{"compound": "Zn2Sn2BiAsSb2", "space_group": "P1", "system": "+1.2% uniaxial strain parallel to [001]", "method": "PBEsol", "lattice constant a [Å]": 6.169, "cell parameter along the b axis [Å]": 6.220, "unit-cell parameter c [Å]": 7.724, "crystallographic density Dx [g/cc]": 6.136, "nearest-neighbor distance averaged over all atoms [Å]": 2.583, "minimum first-shell distance around Sn [Å]": 2.667}
{"compound": "In2Al5P6As", "space_group": "R3m", "system": "(11-20) plane strained biaxially by +1.5%", "method": "HSE06", "lattice constant a [Å]": 4.010, "unit-cell parameter c [Å]": 69.22, "crystallographic density Dx [g/cc]": 3.271, "nearest-neighbor distance averaged over all atoms [Å]": 2.411, "minimum first-shell distance around As [Å]": 2.450, "distance from arsenic to the furthest atom in its first coordination sphere [Å]": 2.657}
{"compound": "Lu2SSe2", "space_group": "Immm", "system": "-2% uniaxial strain parallel to [001]", "method": "r2SCAN", "lattice constant a [Å]": 3.903, "cell parameter along the b axis [Å]": 5.581, "unit-cell parameter c [Å]": 11.78, "crystallographic density Dx [g/cc]": 6.991, "nearest-neighbor distance averaged over all atoms [Å]": 2.728, "minimum first-shell distance around Lu [Å]": 2.696}
{"compound": "Ta2Cu3", "space_group": "P4/nmm", "method": "PBEsol", "lattice constant a [Å]": 2.765, "unit-cell parameter c [Å]": 18.27, "crystallographic density Dx [g/cc]": 13.14, "nearest-neighbor distance averaged over all atoms [Å]": 2.580}
{"compound": "NbMoNi3Al3", "space_group": "Pmm2", "method": "r2SCAN", "lattice constant a [Å]": 4.162, "cell parameter along the b axis [Å]": 4.235, "unit-cell parameter c [Å]": 6.063, "crystallographic density Dx [g/cc]": 6.929, "nearest-neighbor distance averaged over all atoms [Å]": 2.508}
{"compound": "BaYPdNiO5", "space_group": "P4mm", "system": "2.5 GPa", "method": "r2SCAN", "lattice constant a [Å]": 3.894, "unit-cell parameter c [Å]": 7.500, "crystallographic density Dx [g/cc]": 6.883, "nearest-neighbor distance averaged over all atoms [Å]": 2.087, "minimum first-shell distance around Ba [Å]": 2.755, "distance from barium to the furthest atom in its first coordination sphere [Å]": 2.969}
{"compound": "Cr3Mo3Si2", "space_group": "R-3", "system": "7.5 GPa", "method": "r2SCAN", "lattice constant a [Å]": 6.601, "unit-cell parameter c [Å]": 16.09, "crystallographic density Dx [g/cc]": 8.205, "nearest-neighbor distance averaged over all atoms [Å]": 2.342, "minimum first-shell distance around Cr [Å]": 2.202, "distance from chromium to the furthest atom in its first coordination sphere [Å]": 2.349}
{"compound": "In3Ga3PSb5", "space_group": "Pmm2", "method": "PBEsol", "lattice constant a [Å]": 5.515, "cell parameter along the b axis [Å]": 5.565, "unit-cell parameter c [Å]": 9.277, "crystallographic density Dx [g/cc]": 6.960, "nearest-neighbor distance averaged over all atoms [Å]": 2.846}
{"compound": "C2H4N2NiS4", "space_group": "P21/c", "method": "rVV10", "lattice constant a [Å]": 7.040, "cell parameter along the b axis [Å]": 12.71, "unit-cell parameter c [Å]": 10.90, "crystallographic density Dx [g/cc]": 2.137, "nearest-neighbor distance averaged over all atoms [Å]": 1.380, "∠(a, c) of the conventional cell [degrees]": 129.2, "measured": "a = 8.962, b = 9.825, c = 11.28 Å (on the paper's own axes)"}
{"compound": "Ba3Cu4Sb4", "space_group": "C2/m", "system": "8 GPa", "method": "r2SCAN", "lattice constant a [Å]": 26.03, "cell parameter along the b axis [Å]": 4.458, "unit-cell parameter c [Å]": 4.579, "crystallographic density Dx [g/cc]": 7.313, "nearest-neighbor distance averaged over all atoms [Å]": 2.742, "minimum first-shell distance around Sb [Å]": 2.496}
{"compound": "Mn5Al", "space_group": "Cmmm", "method": "PBEsol", "lattice constant a [Å]": 3.880, "cell parameter along the b axis [Å]": 8.802, "unit-cell parameter c [Å]": 3.885, "crystallographic density Dx [g/cc]": 7.551, "nearest-neighbor distance averaged over all atoms [Å]": 2.380}
{"compound": "Nb5CN4", "space_group": "R-3m", "system": "at 1.5 GPa", "method": "r2SCAN", "lattice constant a [Å]": 3.128, "unit-cell parameter c [Å]": 38.30, "crystallographic density Dx [g/cc]": 8.174, "nearest-neighbor distance averaged over all atoms [Å]": 2.192, "minimum first-shell distance around N [Å]": 2.188, "distance from nitrogen to the furthest atom in its first coordination sphere [Å]": 2.282}
{"compound": "MnCo2Bi3S6", "space_group": "C2/m", "method": "PBEsol", "lattice constant a [Å]": 5.850, "cell parameter along the b axis [Å]": 10.14, "unit-cell parameter c [Å]": 8.155, "crystallographic density Dx [g/cc]": 7.020, "nearest-neighbor distance averaged over all atoms [Å]": 2.390, "∠(a, c) of the conventional cell [degrees]": 104.1}
{"compound": "Sn6S2SeTe3", "space_group": "C2/m", "method": "r2SCAN", "lattice constant a [Å]": 7.510, "cell parameter along the b axis [Å]": 13.02, "unit-cell parameter c [Å]": 7.459, "crystallographic density Dx [g/cc]": 5.988, "nearest-neighbor distance averaged over all atoms [Å]": 2.995, "∠(a, c) of the conventional cell [degrees]": 109.6}
{"compound": "SnBiS", "space_group": "C2/m", "system": "6 GPa", "method": "r2SCAN+rVV10", "lattice constant a [Å]": 14.89, "cell parameter along the b axis [Å]": 3.421, "unit-cell parameter c [Å]": 6.993, "crystallographic density Dx [g/cc]": 7.580, "nearest-neighbor distance averaged over all atoms [Å]": 2.576, "minimum first-shell distance around Sn [Å]": 2.414}
{"compound": "CaPb2Te3", "space_group": "Immm", "system": "+0.5% uniaxial strain parallel to [010]", "method": "r2SCAN", "lattice constant a [Å]": 4.589, "cell parameter along the b axis [Å]": 6.525, "unit-cell parameter c [Å]": 13.81, "crystallographic density Dx [g/cc]": 6.725, "nearest-neighbor distance averaged over all atoms [Å]": 3.233, "minimum first-shell distance around Ca [Å]": 3.211}